First-principles data

wurtzite cadmium selenide by DFT-PBE -> volume 30.1 Å³ per atom [experiment: volume = 28.05 Å³/atom (diffraction)]
tetragonal barium iron niobate [P4/mmm, No. 123], 33% unlike-species pairs, P4/mmm ordering by DFT-PBEsol -> volume 13.1 Å³ per atom
tetragonal Cd₂TeSe [P4̄m2, No. 115] by PW91 -> volume 32.9 Å³ per atom
hexagonal Ag₂GaAlO₄ [P6̄m2, No. 187], (101̄0) in-plane biaxial strain of -1.6% by PET-OMat-S (machine-learned potential) -> volume 11.7 Å³ per atom
MnVO2F2 [Ama2] by PBE+U -> volume 12.1 Å³ per atom
rhombohedral BeB₁₂C₂ [R3̄m, No. 166] by DFT-PBEsol -> volume 7.4 Å³ per atom
orthorhombic MgRu₆As₂P₂ [Amm2, No. 38], (001) in-plane biaxial strain of +2% by DFT-PBE -> volume 14.8 Å³ per atom
anatase TiO2 [I41/amd], at 12 GPa by SevenNet-l3i5+D3(BJ) (machine-learned potential) -> volume 10.8 Å³ per atom [experiment: TiO2 (I41/amd) at ambient pressure: volume = 11.35 Å³/atom (298 K, diffraction)]
HfVSe4 [R-3m] by DFT-PBE -> volume 21.8 Å³ per atom
Pb5STe4 [I4/mmm] by DFT-PBEsol -> volume 32.0 Å³ per atom
trigonal GaAlN₂ [P3m1, No. 156], (0001) in-plane biaxial strain of -1% by PET-OMAD-S+D3(BJ) (machine-learned potential) -> volume 10.6 Å³ per atom
tetragonal SnSi₂Ge₃ [I4̄m2, No. 119], (001) in-plane biaxial strain of +3% by GFN1-xTB (tight binding) -> volume 25.1 Å³ per atom
C40 tantalum digermanide, (0001) in-plane biaxial strain of +0.75% by PW91 -> volume 16.8 Å³ per atom [experiment: unstrained TaGe2 (P6222): volume = 15.79 Å³/atom (diffraction)]
trigonal Pd₄Ag₅Sn₃ [P3m1, No. 156] by MACE-MPA-0 (machine-learned potential) -> volume 18.0 Å³ per atom
trigonal GaScN₂ [P3m1, No. 156] by DFT-PBE -> volume 13.2 Å³ per atom
tetragonal LuScAl₂O₆ [P4/mmm, No. 123], pressurized to 2.5 GPa by MACE-MPA-0 (machine-learned potential) -> volume 9.6 Å³ per atom
tetragonal Sr₂TiNbO₆ [P4/mmm, No. 123], (001) in-plane biaxial strain of +1.5% by DFT-PBEsol -> volume 12.7 Å³ per atom
monoclinic MoFeB₈ [C2/m, No. 12], uniaxial [010] strain of -1.5% by DFT-PBE -> volume 7.9 Å³ per atom
monoclinic Nb₂TiRe [P2/m, No. 10], (001) in-plane biaxial strain of +1.2% by PET-OMAD-S (machine-learned potential) -> volume 16.4 Å³ per atom
cubic potassium hexabromoselenate [Fm3̄m, No. 225], uniaxial [111] strain of +1% by MACE-MPA-0+D3(BJ) (machine-learned potential) -> volume 32.4 Å³ per atom [experiment: unstrained K2SeBr6 (Fm-3m): volume = 30.91 Å³/atom (diffraction)]
tetragonal barium titanate, uniaxial [100] strain of +0.5% by rigid-ion Morse (force field) (remark: doubtful) -> volume 12.8 Å³ per atom [experiment: unstrained BaTiO3 (P4mm): volume = 12.86 Å³/atom (diffraction)]
β-antimony tetroxide [C2/c, No. 15] by PBE+D3 -> volume 13.1 Å³ per atom [experiment: volume = 12.66 Å³/atom (diffraction)]
WTi3S3Se5 [Pm], +2.25% biaxial strain in the (001) plane by PBE+D3(BJ) -> volume 20.3 Å³ per atom
Fe6PdNi [P4/mmm], -4.5% biaxial strain in the (001) plane by DFT-PBEsol -> volume 11.7 Å³ per atom